Crystal, Space group, Case, Functional, Magnetic moment [μB/atom], experiment
RbCrS2O8, P-3, -, LDA+U, 0.25, "saturation moment per atom = 0.25 μB (powder, 1.8 K, magnetisation against field)"
RbFeF6, R-3m, 120° spin spiral, LDA+U, 0.00, -